Ce2Mn3Cu9P7 (P-6): theory against experiment

Volume
- calculated, r2SCAN: 14.61 Å³/atom
- expt.: 14.88 Å³/atom (173 K, diffraction)